DFT results

- V2WMoO8 (P-6m2): LDA+U density of states N(E) averaged over approximately EF ± 0.4 eV 0.080 states/eV per atom, spin polarisation near the Fermi level 44.85 %, maximum spin magnetic moment on a single atom 1.094 Bohr magnetons
- NaCl-type lithium hydride: PBE total (electronic + ionic) dielectric constant 14.9; vs experiment: static permittivity 12.9
- rhombohedral PdAu₂In₃ (R3m, #160): PBE density of states N(E) averaged over approximately EF ± 0.2 eV 0.423 states/eV per atom
- In2GaSb3 (Imm2): PBEsol (remark: doubtful) modulus of rigidity (Hill average) 22.03 GPa, Hill-averaged Young's modulus 56.90 GPa, Poisson's ratio (Hill) 0.291, empirically estimated Vickers hardness 3.327 GPa, longitudinal wave velocity of the polycrystalline aggregate 3.636 km/s, aggregate shear-wave velocity VS 1.974 km/s
- cubic AlB₃P₄ (P4̄3m, #215): AM05 Poisson's ratio (Hill) 0.198, empirically estimated Vickers hardness 15.41 GPa, longitudinal wave velocity of the polycrystalline aggregate 9.947 km/s, aggregate shear-wave velocity VS 6.102 km/s, Debye temperature (elastic) 834.3 K
- VMn2Sn (Fm-3m): revPBE (remark: doubtful) total magnetic moment per atom 0.25 μB per atom
- tetragonal lanthanum orthotantalate (LaTaO₄) (P4̄m2, #115): r2SCAN ρ 8.470 g/cm3, mean nearest-neighbour distance 2.159 Å, cell parameter a 3.616 Å, lattice parameter c 5.757 Å, La-site bond length averaged over the 4 nearest neighbours 2.290 Å
- monoclinic PdRuSi₂ (P2₁/m, #11), biaxial ε∥ = +2%, (001) plane: PBE cell parameter a 5.757 Å, length of lattice vector b 3.185 Å, lattice parameter c 6.379 Å, ρ 7.487 g/cm3, mean nearest-neighbour distance 2.446 Å, shortest bond length from Si to its first coordination sphere 2.425 Å